DFT results

Compound; Symmetry; System; experiment; Method; Remark; Result
orthorhombic CuAg3Mo2Te8; F222; +2% biaxial strain in the (010) plane; -; CAM-B3LYP; -; theoretical smallest valence-to-conduction band gap at the same k-point 3.059 eV
calcite-type GaBO3; R-3c; -; -; RS-DDH; -; "theoretical smallest valence-to-conduction band gap at the same k-point 7.171 eV; optical transition energy (median) 14.82 eV"
monoclinic Ba2SnTe3; C2/c; +1.5% biaxial strain in the (001) plane, other dimensions held; -; r2SCAN-L; -; theoretical smallest valence-to-conduction band gap at the same k-point 2.061 eV
trigonal SnZnSe2; P3m1; at 2 GPa; -; GW (G0W0@HSE06); -; theoretical smallest valence-to-conduction band gap at the same k-point 1.134 eV
orthorhombic Cu2Bi2TiO4SeS; Cmcm; -; -; DFT-HSE06; -; theoretical smallest valence-to-conduction band gap at the same k-point 1.122 eV
hexagonal InGaO3; P63/mmc; +3.38% shear strain between [11-20] and [0001]; unstrained InGaO3 (β-Ga2O3 type, C2/m): band gap = 3.3 eV (approximate); DD-r2SCANH; -; theoretical smallest valence-to-conduction band gap at the same k-point 4.332 eV
rhombohedral HgPbSeTe; R3m; -; -; PBEsol0; -; theoretical smallest valence-to-conduction band gap at the same k-point 1.210 eV
monoclinic Ga3B2As4Sb; Cm; -; -; DFT-PBEsol; -; theoretical smallest valence-to-conduction band gap at the same k-point 0.508 eV
trigonal GaAl2Sb3; P3m1; -; -; rSCAN; doubtful: the cell isn't fully relaxed; theoretical smallest valence-to-conduction band gap at the same k-point 0.702 eV
Cd6S2SeTe3; P3m1; -2.4% biaxial strain in the (10-10) plane, other dimensions held; -; DFT-r2SCAN; -; theoretical smallest valence-to-conduction band gap at the same k-point 0.434 eV
Zr5SSe9; P3m1; -2% biaxial strain in the (0001) plane; -; HSEsol; -; theoretical smallest valence-to-conduction band gap at the same k-point 1.519 eV
monoclinic C16H6N4O4; P21; at 1.5 GPa; -; PBE0; -; theoretical smallest valence-to-conduction band gap at the same k-point 2.739 eV
trigonal ordered Ba0.5Sr0.5O; P-3m1; -; -; DFT-HSE06; -; theoretical smallest valence-to-conduction band gap at the same k-point 4.196 eV
La2SeH4; R-3m; -; -; r2SCANh; -; theoretical smallest valence-to-conduction band gap at the same k-point 3.051 eV
tetragonal BaCu2O2; I41/amd; +3% biaxial strain in the (110) plane; -; DFT-HSE06; -; "theoretical smallest valence-to-conduction band gap at the same k-point 2.885 eV; E_strain 9.020 meV/atom; half-trace of the in-plane stress tensor (compression negative) 2.873 GPa"
triclinic NaC9H7O7; P-1; -0.5% uniaxial strain along [001]; -; DD-r2SCANH; -; theoretical smallest valence-to-conduction band gap at the same k-point 6.313 eV
polar orthorhombic HfO2; Pca21; -; HfO2 (monoclinic, P21/c): smallest direct gap = 5.61 eV (powder, 300 K, diffuse reflectance); TPSS; -; theoretical smallest valence-to-conduction band gap at the same k-point 4.681 eV
triclinic ordered Mg0.25Cd0.25Hg0.5Se; P-1; -; -; DFT-PBEsol; -; theoretical smallest valence-to-conduction band gap at the same k-point 1.161 eV
BaLaAlS4; P21/m; -; -; DFT-HSE06; -; theoretical smallest valence-to-conduction band gap at the same k-point 2.963 eV
rhombohedral La2SiBr2; R-3m; -; -; HSE06+D3; -; "theoretical smallest valence-to-conduction band gap at the same k-point 0.838 eV; harmonic average of the effective mass of holes over crystal directions 0.788 m_e"
rhombohedral Li2InAsI6; R-3; -; -; PBE0; -; theoretical smallest valence-to-conduction band gap at the same k-point 2.731 eV
TaNb2AsO10; Cm; at 8 GPa; -; r2SCAN0; -; theoretical smallest valence-to-conduction band gap at the same k-point 5.323 eV
monoclinic Ag2SiSe3; Cc; at 6 GPa; -; DD-PBE0; -; theoretical smallest valence-to-conduction band gap at the same k-point 1.980 eV
orthorhombic CN; Pnnm; -; -; DFT-PBEsol; -; theoretical smallest valence-to-conduction band gap at the same k-point 4.549 eV
rhombohedral ordered AlP0.5As0.5; R3m; -2.4% biaxial strain in the (10-10) plane; -; DSH; -; theoretical smallest valence-to-conduction band gap at the same k-point 2.928 eV
monoclinic SnTeS4; P2/m; -; -; HSE06+D3(BJ); -; theoretical smallest valence-to-conduction band gap at the same k-point 1.693 eV
tetragonal Bi2O2Te; I4/mmm; +3% shear strain between [100] and [001]; -; DFT-HSE06; -; "theoretical smallest valence-to-conduction band gap at the same k-point 1.723 eV; E_strain 1.532 meV/atom; stress in shear 0.806 GPa"
orthorhombic YBO2Se; Cmc21; +2.4% uniaxial strain along [010]; -; DFT-HSE06; -; "theoretical smallest valence-to-conduction band gap at the same k-point 3.876 eV; E_strain 1.927 meV/atom; longitudinal stress in uniaxial tension (+) or compression (−) 1.472 GPa"
monoclinic Cd6S2Se3Te; Cm; +0.8% biaxial strain in the (001) plane; -; DFT-HSE06; -; "theoretical smallest valence-to-conduction band gap at the same k-point 1.260 eV; E_strain 0.710 meV/atom; half-trace of the in-plane stress tensor (compression negative) 0.499 GPa"
monoclinic LiP3O8; C2/m; on the lattice of LiAs3O8; -; DFT (LDA); -; theoretical smallest valence-to-conduction band gap at the same k-point 2.571 eV
trigonal ordered Si0.5Ge0.125Sn0.375; P3m1; -0.8% biaxial strain in the (0001) plane; -; DFT-r2SCAN; doubtful: the gap is so narrow that the bands may be crossed or inverted; theoretical smallest valence-to-conduction band gap at the same k-point 0.016 eV
NbIrPb; F-43m; -; -; M06; -; theoretical smallest valence-to-conduction band gap at the same k-point 2.365 eV